Simulation summary

Q: What does r2SCAN give for trigonal Al2V4O9 (P-3c1, no. 165)?
A: The bulk modulus B0 is 232 GPa.

Q: What does r2SCAN give for tetragonal TiW2Si6 (I4/mmm, no. 139)?
A: The shear modulus is 175 GPa and the E is 407 GPa.

Q: What does isotropic Eliashberg theory in r2SCAN give for rhombohedral Sr2RhGe (R3m, no. 160)?
A: The superconducting Tc within the isotropic approximation to Eliashberg theory is 0.7 K.

Q: What does r2SCAN+rVV10 give for SnS (Pnma)?
A: The κ_lat along the a axis at 300 K from the phonon Boltzmann equation in r2SCAN is 1.43 W/(m K), the lattice thermal cond. κ_latt ∥ b (T = 300 K, r2SCAN, Boltzmann eq.) is 4.19 W/(m K), the κph ∥ c (300 K, BTE, r2SCAN) is 1.78 W/(m K), the mean free path above which phonons carry half of the heat at 300 K (Boltzmann transport, r²SCAN) is 12.5 nm, the direction-averaged phonon thermal conductivity of the isotopically pure crystal at 300 K from the Boltzmann transport equation with r2SCAN is 2.52 W/(m K) and the Γ_4ph/Γ_total of heat-carrying phonons at 300 K (r2SCAN, BTE) is 10.0 %.
Measurements on it find a thermal conductivity of 1.23 W/(m K) (polycrystal, 295 K, less the electrons' part, laser flash) and a thermal conductivity of 2.42 W/(m K) (single crystal, 300 K, light flash and DSC).

Q: What does HSE06 give for fluorapatite (calcium fluoride phosphate)?
A: The calculated band gap is 7.48 eV.

Task: estimate the r2SCAN+rVV10 result for the (101) facet of monoclinic Cu2ZnSiTe2S2 (C2, no. 5).
Answer: surface formation energy 0.57 J m⁻²

Task: estimate the r2SCAN result for LiMgPdSn-type TiFeCoAl.
Answer: atomic volume 11.9 Å^3/atom

Q: What does r2SCAN give for cubic Pr4Re6O19 (I23, no. 197)?
A: The atomic volume is 12.6 Å^3/atom.

Task: estimate the r2SCAN+rVV10 result for monoclinic neodymium disulfide (P2_1/c, no. 14).
Answer: mass per unit volume 5.27 g/cm³ and energy relative to competing phases -5 meV atom⁻¹
When NdS2 (tetragonal) is measured, the density is 5.34 g/cm³.

Q: What does HSE06 give for cubic YSc3O6 (Ia-3, no. 206)?
A: The calculated band gap is 5.41 eV.

Q: What does r2SCAN give for CdIn4I6 (P4/mnc)?
A: The magnetic moment per atom is 0.00 μB per atom.

Task: estimate the r2SCANh result for orthorhombic SrTa6O16 (Amm2, no. 38).
Answer: ΔHf -3.18 eV atom⁻¹